Simulation summary

Co (Pm3̄n); rSCAN; net magnetic moment: 1.8 μB/atom; vs measured: Co (P63/mmc): saturation moment per atom 1.72 μB (bulk)
Pt₆Eu₂Si (C2/m); HSE06; net magnetic moment: 1.5 μB/atom
Fe₂Sr₂NaN₃ (Cc); HSE06; net magnetic moment: 0.0 μB/atom
L12 GaFe₃ (Pm3̄m); r²SCAN; net magnetic moment: 1.8 μB/atom
Fe₂AgSbTe₄ (Aem2), biaxial ε∥ = +2.4%, (001) plane; mBEEF; net magnetic moment: 0.0 μB/atom
MoCsSO₆ (P312); AM05+SOC; net magnetic moment: 0.0 μB/atom
BiFe₂Sr₂SbN (Cm); HSE06; net magnetic moment: 0.1 μB/atom
TaFeBa₂O₆ (P4/mmm), biaxial ε∥ = -1.6%, (001) plane; HSE12s (remark: not the ground state); net magnetic moment: 0.5 μB/atom
NiCoSc₆ (Pmmm); BEEF-vdW; net magnetic moment: 0.0 μB/atom
Fe₂Co₅ (C2/m); N12; net magnetic moment: 1.8 μB/atom
ReSrTeO₆ (P312); r²SCAN; net magnetic moment: 0.1 μB/atom
TaCo (P4/nmm), on the lattice of TaRh; optB88-vdW; net magnetic moment: 0.4 μB/atom
Mn₂Cd₂SSe₃ (P1), [001] axis strained uniaxially by +1.2%; AK13; net magnetic moment: 0.0 μB/atom
B2 CoTi; r²SCAN; net magnetic moment: 0.4 μB/atom
CoLiNaS₂ (Cm); LDA; net magnetic moment: 0.0 μB/atom
Cu₃Fe₄YO₁₂ (Im3̄), spin-parallel state; PBEsol (remark: doubtful); net magnetic moment: 0.3 μB/atom
AgNi₃ (I4/mmm); HSE12s (remark: doubtful: the run may have ended in a false, metastable or unconverged electronic or spin state); net magnetic moment: 0.6 μB/atom
SnGaMn (I4/mmm), antiferromagnetic order between adjacent (100) planes; r²SCAN; net magnetic moment: 0.0 μB/atom
ZnCoMn₂C (P4/mmm); vdW-DF2; net magnetic moment: 1.0 μB/atom
CrPd₂Te₄ (C2/m), spin-parallel state; PBEsol (remark: doubtful); net magnetic moment: 0.4 μB/atom
Fe2Te (C2/m); HSE06; net magnetic moment: 2.0 μB/atom
SnNiPtMn (F4̄3m), under 4 GPa pressure; PBEsol; net magnetic moment: 1.0 μB/atom
EuCd2 (Imma); PBEsol+U; net magnetic moment: 2.4 μB/atom
L21 Co₂FeGe, biaxial ε∥ = +1%, (001) plane; mBEEF; net magnetic moment: 1.5 μB/atom; vs measured: unstrained Co2FeGe (Fm-3m): saturation moment per atom 1.498 μB (polycrystal, saturation magnetization)